r2SCAN gives MgCd2HgS4 (space group I-42m) ((001) plane strained biaxially by -1%) an average volume per atom of 24.7 Å^3/atom.
PBEsol predicts that HfRuFe4 (space group F-43m) has an average volume per atom of 12.7 Å^3/atom.
r2SCAN+rVV10 predicts that MgCdZnTe3 (space group P6_3mc) has an average volume per atom of 32.0 Å^3/atom.
r2SCAN predicts that ZnO (space group F-43m) has an average volume per atom of 11.8 Å^3/atom. In experiments on ZnO (P63mc), the volume is 11.90 Å³/atom (293 K, diffraction).
r2SCAN predicts that NiPdSi4 (space group P4/mmm) has an average volume per atom of 14.5 Å^3/atom.
PET-OMAD-S (machine-learned potential) gives InGa (space group Fd-3m) an average volume per atom of 22.1 Å^3/atom.
SevenNet-l3i5+D3(BJ) (machine-learned potential) predicts that zinc metavanadate (space group Amm2) has an average volume per atom of 15.3 Å^3/atom. In the lab, ZnV2O6 (C2) shows a volume of 11.07 Å³/atom (diffraction).
AM05 gives BaSrAgBi (space group F-43m) ((111) plane strained biaxially by +3%) an average volume per atom of 35.1 Å^3/atom.
SOGGA11 predicts that SrGeF (space group R-3m) (remark: doubtful: it relaxed to a cell whose proportions differ from the given one's by over 8%) has an average volume per atom of 23.9 Å^3/atom.
r2SCAN predicts that HfTiGa2 (space group P4/mmm) has an average volume per atom of 16.8 Å^3/atom.
MACE-MPA-0 (machine-learned potential) predicts that Na2PbSnCl6 (space group R3) has an average volume per atom of 29.8 Å^3/atom.
r2SCAN predicts that BaCaMg (space group I4mm) has an average volume per atom of 42.3 Å^3/atom.
SCAN predicts that Cs2K2BeAs2 (space group R-3m) has an average volume per atom of 39.0 Å^3/atom.
r2SCAN gives NaLi2BN2 (space group I4/mmm) an average volume per atom of 10.3 Å^3/atom.
LDA gives AgHSe (space group Aem2) an average volume per atom of 18.0 Å^3/atom.
TM gives Sc3Pd2Zn (space group P4/mmm) an average volume per atom of 17.9 Å^3/atom.